Mg2 N2 Zn1(110) slab (I4/mmm), 11.1 Å thick film by hybrid DFT (HSE06) -> computed electronic band gap 1.8 eV
Si2 V2 W1 (P4/mbm) by hybrid DFT (HSE06) -> computed electronic band gap 0.0 eV
K3ScH6 (C2/m) by hybrid DFT (HSE06) -> computed electronic band gap 4.2 eV
Ag1 Ba1 Mg1(100) slab (I4/mmm), 7.1 Å thick film by hybrid DFT (HSE06) -> computed electronic band gap 0.0 eV
Co2 Cu5(001) slab (C2/m), 7.6 Å thick film by hybrid DFT (HSE06) -> computed electronic band gap 0.0 eV
O5 Se1 U1 (P2_1/m), free-standing 2D crystal, 1L nanosheet by HISS -> computed electronic band gap 5.5 eV
Ag2 Pd5 Sc1, (100) surface slab, ~8 Å thick ({110} of the parent tetragonal lattice), outermost Ag replaced by Au by HSE12 -> computed electronic band gap 0.0 eV
Al1 Ga3 Mg2 O8 (R-3m) by GW (G0W0@r2SCAN) -> computed electronic band gap 6.1 eV
chalcopyrite CuGaTe2 by hybrid DFT (HSE06) -> computed electronic band gap 1.3 eV [experiment: band gap = 1.24 eV (at about 300 K)]
Na1 O3(010) slab (Imm2), 10.8 Å thick film by DFT (r2SCAN) -> computed electronic band gap 0.0 eV
ScAu4 (I4/m), (001) surface, 4.0 Å film by DFT (PBEsol) -> computed electronic band gap 0.0 eV
CaTiF6 (C2/m) by TASK -> computed electronic band gap 6.2 eV